r2SCAN meta-GGA run on Mn₄Co₅Ga [R-3m], (0001) surface finished: surface energy γ = 2.31 J/m2
r2SCAN meta-GGA run on LaAgSb₂ [P4/nmm], (101) surface finished: WF = 4.45 eV
r2SCAN+rVV10, without spin-orbit coupling, over all directions run on MgAl₂Se₂S₂ [R-3m] finished: effective mass of electrons = 0.43 m_e
r2SCAN meta-GGA run on ordered In₁.₅Al₀.₅O₃ [R-3] finished: mass density = 6.56 g/cm3, energy relative to competing phases = 25 meV/atom, cohesive energy Ec = 4.97 eV atom⁻¹
r2SCAN meta-GGA run on tetragonal Fe2B [I4/mcm], (332) surface finished: WF = 4.62 eV; vs expt.: Fe2B (I4/mcm): work function = 3.3 eV
r2SCAN+rVV10 run on Ba₂NiZn [Amm2] finished: magnetic moment per atom = 0.00 μB/atom
r2SCAN meta-GGA run on Ca₄Co₃C₅ [P-1], (001) surface finished: surface energy γ = 0.97 J/m2
r2SCAN+rVV10 run on LiMn₃Br₈ [R-3m] finished: magnetic moment per atom = 1.17 μB/atom
r2SCANh run on BaMo3O10 [P21/c] finished: computed band gap = 3.60 eV
r2SCAN+rVV10 run on Sc₂N [Fd-3m] finished: mass density = 3.65 g/cm3, energy relative to competing phases = 48 meV/atom, cohesive energy Ec = 5.88 eV atom⁻¹, density of states at the Fermi level = 0.69 per eV per atom
r2SCAN0 run on CaO (calcia) (remark: without LO-TO splitting) finished: ω_max(Γ) = 296 1/cm; vs expt.: highest zone-centre phonon = 311 cm⁻¹
r2SCAN+U run on CaMg₃₀FeO₃₂ [P4/mmm] finished: bulk modulus B0 = 164 GPa